O5Ru2 (C2/c), substitutional P impurity at the O site (site 2 of 3), 1 out of 20 / DFT (r2SCAN) / a: 12.27 angstrom / lattice constant b: 4.565 angstrom / length of lattice vector c: 5.477 angstrom / mean distance between the dopant and its 2 nearest neighbours: 1.605 angstrom / relative change in mean atomic volume: 2.513 %
HfMoNb2 (P4/mmm), substitutional Cr impurity at the Nb site, 1 out of 16 / DFT (r2SCAN) / a: 3.239 angstrom / length of lattice vector c: 6.905 angstrom / mean distance between the dopant and its 13 nearest neighbours: 2.957 angstrom / relative change in mean atomic volume: -1.216 %
MnTe4Zn3 (P-42m), substitutional Cu impurity at the Zn site (site 2 of 2), 1 out of 12 / DFT (PBEsol) / a: 6.049 angstrom / length of lattice vector c: 6.116 angstrom / mean distance between the dopant and its 4 nearest neighbours: 2.554 angstrom / relative change in mean atomic volume: -1.179 %
Ag5Zr (C2/m), substitutional Au impurity at the Ag site (next to 12 Ag), 1 out of 30 / DFT (r2SCAN) / a: 9.777 angstrom / lattice constant b: 2.929 angstrom / length of lattice vector c: 8.371 angstrom / mean distance between the dopant and its 12 nearest neighbours: 2.920 angstrom / relative change in mean atomic volume: 0.027 %
Ta2Nb4MoC7 (R-3m), Sn substituting for Ta, 25% Sn / DFT (r2SCAN) / a: 3.163 angstrom / length of lattice vector c: 54.45 angstrom / mean distance between the dopant and its 6 nearest neighbours: 2.325 angstrom / relative change in mean atomic volume: 1.405 %
YNiO3 (Pnma), Cr substituting for Y, 1 in 8 / DFT (r2SCAN) / a: 5.469 angstrom / lattice constant b: 7.370 angstrom / length of lattice vector c: 5.141 angstrom / relative change in mean atomic volume: -1.298 %
2H β-GaSe / r2SCAN+D3(BJ) / a: 3.754 angstrom / length of lattice vector c: 16.06 angstrom [measured: a = 3.755 Å (β (GaS type), β assignment uncertain)]
Hf2TlC (P63/mmc), Sn substituting for Tl, 1 in 8 / DFT (r2SCAN) / a: 3.334 angstrom / length of lattice vector c: 14.72 angstrom / mean distance between the dopant and its 12 nearest neighbours: 3.232 angstrom / relative change in mean atomic volume: -0.177 %
CuRh4 (I4/m) / DFT (r2SCAN) / a: 5.959 angstrom / length of lattice vector c: 3.760 angstrom / mass per unit volume: 11.82 g/cc / average nearest-neighbor distance: 2.648 angstrom / closest atom–atom distance: 2.647 angstrom
Pt2Al (Pnma), Cd substituting for Al, 1 in 8 / DFT (r2SCAN) / a: 5.446 angstrom / lattice constant b: 4.086 angstrom / length of lattice vector c: 8.011 angstrom / mean distance between the dopant and its 10 nearest neighbours: 2.774 angstrom / relative change in mean atomic volume: 1.805 %
Mn5Si3-type Si3Y5, substitutional Zr impurity at the Y site (8-fold site), 1 out of 20 / DFT (r2SCAN) / a: 8.431 angstrom / length of lattice vector c: 6.350 angstrom / mean distance between the dopant and its 8 nearest neighbours: 3.000 angstrom / relative change in mean atomic volume: -1.346 %
Co3Ni2 (R-3m) / DFT (r2SCAN) / a: 2.465 angstrom / length of lattice vector c: 30.37 angstrom / mass per unit volume: 9.172 g/cc / average nearest-neighbor distance: 2.465 angstrom / closest atom–atom distance: 2.465 angstrom
LaSe2 (Pma2), substitutional Sb impurity at the Se site (site 4 of 4), 1 out of 16 / DFT (r2SCAN) / a: 8.525 angstrom / lattice constant b: 4.266 angstrom / length of lattice vector c: 8.741 angstrom / mean distance between the dopant and its 2 nearest neighbours: 2.667 angstrom / relative change in mean atomic volume: 0.752 %
Ni3Sn-type Pt3U / DFT (PBEsol) / a: 5.671 angstrom / length of lattice vector c: 4.960 angstrom / mass per unit volume: 19.79 g/cc / average nearest-neighbor distance: 2.818 angstrom / closest atom–atom distance: 2.812 angstrom [measured: a = 5.75 Å (Ni3Sn type), density 19.43 g/cm³ (DO19 type, X-ray density, X-ray diffraction)]
Au3Ca4Zn (Pmm2) / DFT (r2SCAN) / a: 4.066 angstrom / lattice constant b: 4.480 angstrom / length of lattice vector c: 11.17 angstrom / mass per unit volume: 6.665 g/cc / average nearest-neighbor distance: 2.931 angstrom / mean bond length at the Au site for 2-fold coordination: 2.820 angstrom
DyAsO4 (I41/amd) / DFT (PBEsol) / a: 7.065 angstrom / length of lattice vector c: 6.301 angstrom / mass per unit volume: 6.366 g/cc / average nearest-neighbor distance: 1.797 angstrom [measured: a = 7.06, c = 6.31 Å (diffraction)]
MoNb8V2, (100) surface slab, roughly 8 angstroms thick, using the ordered phase's crystallographic axes / DFT (PBEsol) / a: 4.533 angstrom / lattice constant b: 5.311 angstrom / average nearest-neighbor distance: 2.614 angstrom / vertical height h between the lowest and highest atoms: 6.088 angstrom
K2Li2SSe (P4mm) / hybrid DFT (HSE06) / a: 4.401 angstrom / length of lattice vector c: 7.115 angstrom
MnSn4Te5 (I4) / DFT (r2SCAN) (remark: not the ground state) / a: 9.902 angstrom / length of lattice vector c: 6.357 angstrom / mass per unit volume: 6.222 g/cc / average nearest-neighbor distance: 2.982 angstrom / closest atom–atom distance: 2.876 angstrom
LaSiZn (P-6m2), substitutional Au impurity at the Zn site, 1 out of 8 / DFT (r2SCAN) / a: 4.226 angstrom / length of lattice vector c: 4.413 angstrom / mean distance between the dopant and its 3 nearest neighbours: 2.483 angstrom / relative change in mean atomic volume: 0.579 %
BaLa5S8 (I-4) / DFT (r2SCAN) / a: 8.878 angstrom / length of lattice vector c: 8.816 angstrom
γ-Ni2O4Si, substitutional B impurity at the Ni site, 1 out of 8 / DFT (r2SCAN) / a: 8.108 angstrom / mean distance between the dopant and its 6 nearest neighbours: 1.938 angstrom / relative change in mean atomic volume: 2.179 %
CN2Nb2W (P-6m2) / DFT (r2SCAN) / a: 2.944 angstrom / length of lattice vector c: 8.654 angstrom / mass per unit volume: 10.47 g/cc / average nearest-neighbor distance: 2.187 angstrom / closest atom–atom distance: 2.154 angstrom
IrSnY (Pnma), substitutional Cu impurity at the Ir site, 1 out of 8 / DFT (r2SCAN) / a: 7.079 angstrom / lattice constant b: 4.531 angstrom / length of lattice vector c: 7.950 angstrom / mean distance between the dopant and its 9 nearest neighbours: 2.962 angstrom / relative change in mean atomic volume: 0.226 %
FeO6Ta2 (C2/m) / DFT (PBEsol) / a: 9.771 angstrom / lattice constant b: 3.763 angstrom / length of lattice vector c: 6.547 angstrom
Cu2GaInS4 (I-42m) / DFT (r2SCAN) / a: 5.427 angstrom / length of lattice vector c: 10.77 angstrom
As2CdSi (P-4m2), substitutional B impurity at the Si site, 1 out of 8 / DFT (r2SCAN) / a: 3.893 angstrom / length of lattice vector c: 6.175 angstrom / mean distance between the dopant and its 4 nearest neighbours: 2.152 angstrom / relative change in mean atomic volume: -2.639 %
HfTa3Si2 (Fmm2) / DFT (r2SCAN) / a: 5.081 angstrom / lattice constant b: 8.900 angstrom / length of lattice vector c: 8.776 angstrom / mass per unit volume: 13.01 g/cc / average nearest-neighbor distance: 2.622 angstrom / mean bond length at the Si site for 10-fold coordination: 2.640 angstrom
Pd4NiAlP (P4/mmm) / DFT (r2SCAN) / a: 3.881 angstrom / length of lattice vector c: 6.523 angstrom
HfSe8Te2Ti4 (P-3m1) / r2SCAN+D3(BJ) / a: 3.614 angstrom / length of lattice vector c: 30.85 angstrom
In3Pt2 (P-3m1), substitutional Li impurity at the In site (11-fold site), 1 out of 18 / DFT (r2SCAN) / a: 4.549 angstrom / length of lattice vector c: 5.570 angstrom / mean distance between the dopant and its 11 nearest neighbours: 2.970 angstrom / relative change in mean atomic volume: -0.770 %
CoRh4 (I4/m) / DFT (PBEsol) / a: 5.897 angstrom / length of lattice vector c: 3.728 angstrom